DFT results

We ran SCAN+rVV10 on rhombohedral Pt$_{3}$Te$_{4}$Se$_{2}$ (R3, rhombohedral) and found that its atomic volume is 23.0 A^3/atom.
In the lab, GaAlO3 (alloy, R-3c) shows a band gap of 6.45 eV (film, XPS energy-loss onset). We ran HSE06 on monoclinic GaAlO$_{3}$ (Cm, monoclinic) and found that its calculated bandgap energy is 4.98 eV.
Experiment gives unstrained ScNi5 (P6/mmm) a volume of 12.34 Å³/atom (diffraction). When ScNi5 (F-43m) (-0.8% biaxial strain in the (111) plane) is calculated with LDA, the atomic volume is 11.4 A^3/atom.
When tetragonal Hf$_{2}$Zr$_{8}$CuAu (I4/mmm, tetragonal) is calculated with r2SCAN, the density is 8.609 g/cm^3, the ⟨d$_{NN}$⟩ is 3.050 Å, the lattice parameter a is 4.538 Å, the unit cell dimension c is 25.23 Å, the mean interatomic distance between copper and its 12 nearest neighbouring atoms is 3.018 Å and the mean interatomic distance between gold and its 12 nearest neighbouring atoms is 3.018 Å.